Computed values

## trigonal scandium zirconium titanium carbide Sc2Zr6TiC9 [P-31m], spin-orbit: if heavy
phonons alone in r2SCAN, at 300 K results
phonon-limited resistivity at 300 K: 12.10 μΩ cm
mean free path of electrons at 300 K in r2SCAN, with any correction for spin-orbit coupling: 13.1 nm

## cubic Fe-Cu compound Fe3Cu [Fm-3m]
phonons alone in PBEsol, with the spins held in order, at 300 K results
phonon-limited resistivity at 300 K: 9.47 μΩ cm
phonon-limited mean free path of electrons at 300 K: 19.8 nm

## orthorhombic hafnium silicide HfSi2 [Fddd], spin-orbit: if heavy
the Boltzmann equation for a metal (on r2SCAN's electron-phonon coupling, with PBEsol's spin-orbit correction) results
phonon-limited resistivity at 300 K: 11.91 μΩ cm
phonon-limited resistivity at 300 K along the best direction in r2SCAN, with any correction for spin-orbit coupling: 10.66 μΩ cm
ratio of the highest to the lowest resistivity by direction in r2SCAN, with any correction for spin-orbit coupling: 1.20
mean free path of electrons at 300 K in r2SCAN, with any correction for spin-orbit coupling: 11.6 nm
Drude lifetime of the electrons at 300 K in r2SCAN, with any correction for spin-orbit coupling: 12.1 fs
resistivity at 300 K of a square wire 8 nm wide in r2SCAN, with any correction for spin-orbit coupling: 22.0 μΩ cm
experiment: HfSi2 (Cmcm): resistivity = 50 μΩ cm (295 K)

## orthorhombic YTh2As2Se [Immm], spin-orbit: if heavy
the Boltzmann equation for a metal (on r2SCAN's electron-phonon coupling, with PBEsol's spin-orbit correction) results
phonon-limited resistivity at 300 K: 24.01 μΩ cm
phonon-limited resistivity at 300 K along the best direction in r2SCAN, with any correction for spin-orbit coupling: 19.82 μΩ cm
ratio of the highest to the lowest resistivity by direction in r2SCAN, with any correction for spin-orbit coupling: 1.49
mean free path of electrons at 300 K in r2SCAN, with any correction for spin-orbit coupling: 6.2 nm
Drude lifetime of the electrons at 300 K in r2SCAN, with any correction for spin-orbit coupling: 8.8 fs
resistivity at 300 K of a square wire 8 nm wide in r2SCAN, with any correction for spin-orbit coupling: 29.4 μΩ cm

## TiAl3-type NbGa3, spin-orbit: if heavy
phonons alone in r2SCAN, at 300 K results
phonon-limited resistivity at 300 K: 25.22 μΩ cm
mean free path of electrons at 300 K in r2SCAN, with any correction for spin-orbit coupling: 28.1 nm

## cubic Co-Zn compound Co3Zn [Pm-3m]
phonons alone in PBEsol, with the spins held in order, at 300 K results
phonon-limited resistivity at 300 K: 8.31 μΩ cm
phonon-limited mean free path of electrons at 300 K: 28.7 nm

## tetragonal La-Pd-Au compound La3Pd7Au2 [P4/mmm], spin-orbit: if heavy
the Boltzmann equation for a metal (on r2SCAN's electron-phonon coupling, with PBEsol's spin-orbit correction) results
phonon-limited resistivity at 300 K: 5.63 μΩ cm
phonon-limited resistivity at 300 K along the best direction in r2SCAN, with any correction for spin-orbit coupling: 5.51 μΩ cm
ratio of the highest to the lowest resistivity by direction in r2SCAN, with any correction for spin-orbit coupling: 1.07
mean free path of electrons at 300 K in r2SCAN, with any correction for spin-orbit coupling: 61.2 nm
Drude lifetime of the electrons at 300 K in r2SCAN, with any correction for spin-orbit coupling: 60.9 fs
resistivity at 300 K of a square wire 8 nm wide in r2SCAN, with any correction for spin-orbit coupling: 21.5 μΩ cm

## hexagonal magnesium hafnium boride MgHf3B8 [P6/mmm], spin-orbit: if heavy
the Boltzmann equation for a metal (on r2SCAN's electron-phonon coupling, with PBEsol's spin-orbit correction) results
phonon-limited resistivity at 300 K: 7.60 μΩ cm
phonon-limited resistivity at 300 K along the best direction in r2SCAN, with any correction for spin-orbit coupling: 7.57 μΩ cm
ratio of the highest to the lowest resistivity by direction in r2SCAN, with any correction for spin-orbit coupling: 1.01
mean free path of electrons at 300 K in r2SCAN, with any correction for spin-orbit coupling: 36.2 nm
Drude lifetime of the electrons at 300 K in r2SCAN, with any correction for spin-orbit coupling: 40.0 fs
resistivity at 300 K of a square wire 8 nm wide in r2SCAN, with any correction for spin-orbit coupling: 32.8 μΩ cm

## cubic Li-Pt-Al compound Li3Pt4Al [Im-3m], spin-orbit: if heavy
the Boltzmann equation for a metal (on r2SCAN's electron-phonon coupling, with PBEsol's spin-orbit correction) results
phonon-limited resistivity at 300 K: 5.28 μΩ cm
phonon-limited resistivity at 300 K along the best direction in r2SCAN, with any correction for spin-orbit coupling: 5.28 μΩ cm
ratio of the highest to the lowest resistivity by direction in r2SCAN, with any correction for spin-orbit coupling: 1.00
mean free path of electrons at 300 K in r2SCAN, with any correction for spin-orbit coupling: 22.8 nm
Drude lifetime of the electrons at 300 K in r2SCAN, with any correction for spin-orbit coupling: 21.6 fs
resistivity at 300 K of a square wire 8 nm wide in r2SCAN, with any correction for spin-orbit coupling: 17.6 μΩ cm

## trigonal In3As2Te [P-3m1], spin-orbit: if heavy
the Boltzmann equation for a metal (on r2SCAN's electron-phonon coupling, with PBEsol's spin-orbit correction) results
phonon-limited resistivity at 300 K: 14.17 μΩ cm
phonon-limited resistivity at 300 K along the best direction in r2SCAN, with any correction for spin-orbit coupling: 13.50 μΩ cm
ratio of the highest to the lowest resistivity by direction in r2SCAN, with any correction for spin-orbit coupling: 1.17
mean free path of electrons at 300 K in r2SCAN, with any correction for spin-orbit coupling: 18.0 nm
Drude lifetime of the electrons at 300 K in r2SCAN, with any correction for spin-orbit coupling: 13.2 fs
resistivity at 300 K of a square wire 8 nm wide in r2SCAN, with any correction for spin-orbit coupling: 44.1 μΩ cm

## niccolite (NiAs), spin-orbit: if heavy
phonons alone in r2SCAN, at 300 K results
phonon-limited resistivity at 300 K: 14.68 μΩ cm
mean free path of electrons at 300 K in r2SCAN, with any correction for spin-orbit coupling: 6.3 nm
experiment: resistivity = 34 μΩ cm (powder, 300 K, four-lead)

## rhombohedral Mn-Fe-Bi compound Mn5FeBi6 [R-3]
phonons alone in PBEsol, with the spins held in order, at 300 K results
remark: relaxed again to a volume 10% smaller than its try's
phonon-limited resistivity at 300 K: 19.74 μΩ cm
phonon-limited mean free path of electrons at 300 K: 9.7 nm

## TiWC2 [P63/mmc], spin-orbit: if heavy
the Boltzmann equation for a metal (on r2SCAN's electron-phonon coupling, with PBEsol's spin-orbit correction) results
phonon-limited resistivity at 300 K: 29.70 μΩ cm
phonon-limited resistivity at 300 K along the best direction in r2SCAN, with any correction for spin-orbit coupling: 25.06 μΩ cm
ratio of the highest to the lowest resistivity by direction in r2SCAN, with any correction for spin-orbit coupling: 1.88
mean free path of electrons at 300 K in r2SCAN, with any correction for spin-orbit coupling: 20.0 nm
Drude lifetime of the electrons at 300 K in r2SCAN, with any correction for spin-orbit coupling: 43.3 fs
resistivity at 300 K of a square wire 8 nm wide in r2SCAN, with any correction for spin-orbit coupling: 66.3 μΩ cm

## fluorite-type CoSi2 [Fm-3m], spin-orbit: if heavy
phonons alone in r2SCAN, at 300 K results
phonon-limited resistivity at 300 K: 9.01 μΩ cm
mean free path of electrons at 300 K in r2SCAN, with any correction for spin-orbit coupling: 11.0 nm
experiment: resistivity = 15 μΩ cm (single crystal, 298 K, high residual resistivity from defects)

## hexagonal calcium gallium carbide CaGaC3 [P6/mmm], spin-orbit: if heavy
phonons alone in r2SCAN, at 300 K results
phonon-limited resistivity at 300 K: 12.01 μΩ cm
mean free path of electrons at 300 K in r2SCAN, with any correction for spin-orbit coupling: 20.3 nm

## tetragonal hafnium aluminum silicide Hf2Al5Si [P-4m2], spin-orbit: if heavy
the Boltzmann equation for a metal (on r2SCAN's electron-phonon coupling, with PBEsol's spin-orbit correction) results
phonon-limited resistivity at 300 K: 13.07 μΩ cm
phonon-limited resistivity at 300 K along the best direction in r2SCAN, with any correction for spin-orbit coupling: 11.17 μΩ cm
ratio of the highest to the lowest resistivity by direction in r2SCAN, with any correction for spin-orbit coupling: 1.78
mean free path of electrons at 300 K in r2SCAN, with any correction for spin-orbit coupling: 21.9 nm
Drude lifetime of the electrons at 300 K in r2SCAN, with any correction for spin-orbit coupling: 28.9 fs
resistivity at 300 K of a square wire 8 nm wide in r2SCAN, with any correction for spin-orbit coupling: 45.8 μΩ cm

## hexagonal magnesium titanium aluminum boride Mg2TiAlB8 [P6/mmm], spin-orbit: if heavy
phonons alone in r2SCAN, at 300 K results
phonon-limited resistivity at 300 K: 8.08 μΩ cm
mean free path of electrons at 300 K in r2SCAN, with any correction for spin-orbit coupling: 25.0 nm

## rhombohedral Sc2SbAs [R-3m], spin-orbit: if heavy
the Boltzmann equation for a metal (on r2SCAN's electron-phonon coupling, with PBEsol's spin-orbit correction) results
phonon-limited resistivity at 300 K: 19.09 μΩ cm
phonon-limited resistivity at 300 K along the best direction in r2SCAN, with any correction for spin-orbit coupling: 18.42 μΩ cm
ratio of the highest to the lowest resistivity by direction in r2SCAN, with any correction for spin-orbit coupling: 1.12
mean free path of electrons at 300 K in r2SCAN, with any correction for spin-orbit coupling: 23.3 nm
Drude lifetime of the electrons at 300 K in r2SCAN, with any correction for spin-orbit coupling: 34.5 fs
resistivity at 300 K of a square wire 8 nm wide in r2SCAN, with any correction for spin-orbit coupling: 70.5 μΩ cm

## D022 HfAl3, spin-orbit: if heavy
the Boltzmann equation for a metal (on r2SCAN's electron-phonon coupling, with PBEsol's spin-orbit correction) results
phonon-limited resistivity at 300 K: 9.64 μΩ cm
phonon-limited resistivity at 300 K along the best direction in r2SCAN, with any correction for spin-orbit coupling: 9.38 μΩ cm
ratio of the highest to the lowest resistivity by direction in r2SCAN, with any correction for spin-orbit coupling: 1.09
mean free path of electrons at 300 K in r2SCAN, with any correction for spin-orbit coupling: 16.9 nm
Drude lifetime of the electrons at 300 K in r2SCAN, with any correction for spin-orbit coupling: 20.5 fs
resistivity at 300 K of a square wire 8 nm wide in r2SCAN, with any correction for spin-orbit coupling: 28.6 μΩ cm

## tetragonal V-Mn-Fe compound V2MnFe5 [P4/mmm]
phonons alone in PBEsol, with the spins held in order, at 300 K results
remark: relaxed again to a volume 9% smaller than its try's
phonon-limited resistivity at 300 K: 24.68 μΩ cm
phonon-limited mean free path of electrons at 300 K: 5.5 nm

## HfZrAl5Si [Pmm2], spin-orbit: if heavy
the Boltzmann equation for a metal (on r2SCAN's electron-phonon coupling, with PBEsol's spin-orbit correction) results
phonon-limited resistivity at 300 K: 14.36 μΩ cm
phonon-limited resistivity at 300 K along the best direction in r2SCAN, with any correction for spin-orbit coupling: 11.98 μΩ cm
ratio of the highest to the lowest resistivity by direction in r2SCAN, with any correction for spin-orbit coupling: 1.83
mean free path of electrons at 300 K in r2SCAN, with any correction for spin-orbit coupling: 20.0 nm
Drude lifetime of the electrons at 300 K in r2SCAN, with any correction for spin-orbit coupling: 27.8 fs
resistivity at 300 K of a square wire 8 nm wide in r2SCAN, with any correction for spin-orbit coupling: 45.2 μΩ cm

## Ti4SiC3 [P63/mmc], spin-orbit: if heavy
phonons alone in r2SCAN, at 300 K results
phonon-limited resistivity at 300 K: 26.00 μΩ cm
mean free path of electrons at 300 K in r2SCAN, with any correction for spin-orbit coupling: 7.6 nm
experiment: Ti4SiC3 (P63/mmc): resistivity = 35.1 μΩ cm (in the basal plane, 293 K, thick-film limit of a Fuchs-Sondheimer fit)

## tetragonal Sc2AsSe [P4/mmm], spin-orbit: if heavy
phonons alone in r2SCAN, at 300 K results
phonon-limited resistivity at 300 K: 20.26 μΩ cm
mean free path of electrons at 300 K in r2SCAN, with any correction for spin-orbit coupling: 7.8 nm

## rhombohedral Sc3MgB4N2 [R-3m], spin-orbit: if heavy
phonons alone in r2SCAN, at 300 K results
phonon-limited resistivity at 300 K: 22.52 μΩ cm
mean free path of electrons at 300 K in r2SCAN, with any correction for spin-orbit coupling: 12.5 nm

## CrB-type VB, spin-orbit: if heavy
phonons alone in r2SCAN, at 300 K results
phonon-limited resistivity at 300 K: 10.06 μΩ cm
mean free path of electrons at 300 K in r2SCAN, with any correction for spin-orbit coupling: 14.6 nm
experiment: resistivity = 35 μΩ cm (293 K)

## hexagonal scandium tantalum boride Sc2TaB6 [P6/mmm], spin-orbit: if heavy
the Boltzmann equation for a metal (on r2SCAN's electron-phonon coupling, with PBEsol's spin-orbit correction) results
phonon-limited resistivity at 300 K: 7.98 μΩ cm
phonon-limited resistivity at 300 K along the best direction in r2SCAN, with any correction for spin-orbit coupling: 7.54 μΩ cm
ratio of the highest to the lowest resistivity by direction in r2SCAN, with any correction for spin-orbit coupling: 1.20
mean free path of electrons at 300 K in r2SCAN, with any correction for spin-orbit coupling: 19.8 nm
Drude lifetime of the electrons at 300 K in r2SCAN, with any correction for spin-orbit coupling: 24.1 fs
resistivity at 300 K of a square wire 8 nm wide in r2SCAN, with any correction for spin-orbit coupling: 21.9 μΩ cm

## tetragonal Co2Si3P [P-4m2], spin-orbit: if heavy
phonons alone in r2SCAN, at 300 K results
phonon-limited resistivity at 300 K: 14.26 μΩ cm
mean free path of electrons at 300 K in r2SCAN, with any correction for spin-orbit coupling: 10.5 nm

## FeCo7 [P-6m2]
phonons alone in PBEsol, with the spins held in order, at 300 K results
phonon-limited resistivity at 300 K: 4.10 μΩ cm
phonon-limited mean free path of electrons at 300 K: 39.3 nm

## orthorhombic scandium hafnium nitride Sc3HfN4 [Cmmm], spin-orbit: if heavy
the Boltzmann equation for a metal (on r2SCAN's electron-phonon coupling, with PBEsol's spin-orbit correction) results
phonon-limited resistivity at 300 K: 10.20 μΩ cm
phonon-limited resistivity at 300 K along the best direction in r2SCAN, with any correction for spin-orbit coupling: 10.11 μΩ cm
ratio of the highest to the lowest resistivity by direction in r2SCAN, with any correction for spin-orbit coupling: 1.02
mean free path of electrons at 300 K in r2SCAN, with any correction for spin-orbit coupling: 17.1 nm
Drude lifetime of the electrons at 300 K in r2SCAN, with any correction for spin-orbit coupling: 18.0 fs
resistivity at 300 K of a square wire 8 nm wide in r2SCAN, with any correction for spin-orbit coupling: 25.1 μΩ cm

## tetragonal bismuth thorium telluride BiTh3Te2 [P4/mmm], spin-orbit: if heavy
the Boltzmann equation for a metal (on r2SCAN's electron-phonon coupling, with PBEsol's spin-orbit correction) results
phonon-limited resistivity at 300 K: 27.57 μΩ cm
phonon-limited resistivity at 300 K along the best direction in r2SCAN, with any correction for spin-orbit coupling: 25.18 μΩ cm
ratio of the highest to the lowest resistivity by direction in r2SCAN, with any correction for spin-orbit coupling: 1.35
mean free path of electrons at 300 K in r2SCAN, with any correction for spin-orbit coupling: 9.2 nm
Drude lifetime of the electrons at 300 K in r2SCAN, with any correction for spin-orbit coupling: 14.2 fs
resistivity at 300 K of a square wire 8 nm wide in r2SCAN, with any correction for spin-orbit coupling: 39.0 μΩ cm

## cubic lutetium cadmium oxide Lu3CdO [Pm-3m], spin-orbit: if heavy
the Boltzmann equation for a metal (on r2SCAN's electron-phonon coupling, with PBEsol's spin-orbit correction) results
phonon-limited resistivity at 300 K: 27.79 μΩ cm
phonon-limited resistivity at 300 K along the best direction in r2SCAN, with any correction for spin-orbit coupling: 27.79 μΩ cm
ratio of the highest to the lowest resistivity by direction in r2SCAN, with any correction for spin-orbit coupling: 1.00
mean free path of electrons at 300 K in r2SCAN, with any correction for spin-orbit coupling: 8.8 nm
Drude lifetime of the electrons at 300 K in r2SCAN, with any correction for spin-orbit coupling: 16.8 fs
resistivity at 300 K of a square wire 8 nm wide in r2SCAN, with any correction for spin-orbit coupling: 44.4 μΩ cm

## orthorhombic Co-Ni compound CoNi2 [Pnma]
phonons alone in PBEsol, with the spins held in order, at 300 K results
phonon-limited resistivity at 300 K: 1.94 μΩ cm
phonon-limited mean free path of electrons at 300 K: 73.2 nm